| Compound | Space group | System | Theory | Remark | Calculated band gap [eV] | measured |
|---|---|---|---|---|---|---|
| ZrTi3S8 | R-3m | - | SCAN | - | 0.00 | - |
| AgCl$_6$CsFrIn | F$\bar{4}$3m | - | HSE06 hybrid DFT | - | 2.46 | - |
| Cs$_3$NaS | Pm$\bar{3}$m | - | B3PW91 | - | 1.16 | - |
| B$_2$Ni$_2$Ta | I4/mmm | with the lattice vectors of HfNi$_2$B$_2$ | HSE06 hybrid DFT | - | 0.00 | - |
| O$_6$SrTa$_2$ | C2/m | under +2.4% shear between [100] and [010] | DFT-LDA | - | 4.06 | unstrained O6SrTa2 (phase not stated): band gap = 4.4 eV (powder) |
| Al$_3$CaSr$_2$ | P4/mmm | - | HSE06 hybrid DFT | - | 0.00 | - |
| Na$_2$OPbTe | P4/mmm | - | evGW0@r2SCAN | - | 0.27 | - |
| Mo$_2$Ta | P4/mmm | - | HSE06 hybrid DFT | - | 0.00 | - |
| Ge$_2$Mo$_3$SiV$_3$ | P$\bar{6}$2m | with the lattice vectors of Ti$_3$Mo$_3$Ge$_2$Si | HSE12s | - | 0.00 | - |
| ClN$_3$Sr | P2$_1$/m | - | DFT (PBEsol) | - | 4.20 | - |
| BaLaSb$_2$Zn$_2$ | P$\bar{3}$m1 | - | HSE06 hybrid DFT | - | 0.00 | - |
| zinc-blende MgSe | F-43m | +2.25% biaxial strain in the (111) plane | GW (G0W0 from HSE06) | - | 4.33 | unstrained MgSe (zinc blende, F-43m): band gap = 4.05 eV (300 K) |
| CsHg$_2$Li$_2$RbSe$_4$ | Cmm2 | - | r2SCAN meta-GGA | - | 2.32 | - |
| ordered Mg$_{0.5}$Zn$_{0.5}$S | I$\bar{4}$2d | - | DD-r2SCANH | - | 4.79 | - |
| Cl$_2$Hg$_3$Te$_2$ | I2$_1$3 | - | HISS+SOC | - | 3.12 | band gap = 3.0 eV |
| Hf$_2$MoSe$_8$Zr | C2/m | - | HISS | not the ground state | 0.00 | - |
| Al$_2$CuNb | P4/mmm | - | DFT (PBEsol) | - | 0.00 | - |
| AgBiSeF2 | Cmcm | - | HSE06 hybrid DFT | - | 2.78 | - |
| BeSe | P4/nmm | uniaxially strained by +1% along [100], zero transverse strain | rVV10 | - | 2.58 | unstrained BeSe (adamantine, F-43m): band gap = 4.3 eV (300 K) |
| MgHg4Se5 | I-4 | - | HISS+SOC | - | 0.80 | - |
| LuCN2F | Cmcm | - | TASK | - | 4.17 | - |
| KN$_3$ | P4/mmm | - | DD-r2SCANH | - | 7.13 | - |
| MgPt | P4/mmm | - | SCAN | - | 0.00 | - |
| r-BN | R3m | at 1.5 GPa | sX-LDA | - | 4.93 | BN (3-layer polytype, R3m) at ambient pressure: optical gap = 5.95 eV (8 K, micro-photoluminescence) |
| Ca$_2$Mg$_4$SSe$_5$ | P$\bar{1}$ | - | DFT-LDA | - | 2.36 | - |
| Mo$_3$S$_3$Se$_2$Te | P3m1 | - | HSE03 | - | 0.00 | - |
| hcp Hf | P63/mmc | +1% biaxial strain in the (10-10) plane | optB88-vdW | - | 0.00 | unstrained Hf (P63/mmc): band gap = 0 eV (a metal, no gap) |
| MgAuAgIn | F-43m | on the lattice of MgIrAgIn | r2SCAN meta-GGA | - | 0.00 | - |
| beta-Si$_2$Sr | - | - | HISS | - | 0.00 | Si2Sr (P4332): band gap = 0.04 eV (polycrystal, electrical transport) |
| 33R-CSi | R3m | biaxially strained by -0.5% in the (11$\bar{2}$0) plane | HSE06 hybrid DFT | - | 2.83 | unstrained CSi (33R, R3m): band gap = 3.0 eV (4.2 K) |
| SSn$_7$Te$_6$ | R$\bar{3}$m | - | TASK | - | 0.39 | - |
| KNaTa2O6 | Fm-3m | - | r2SCANh | - | 3.46 | - |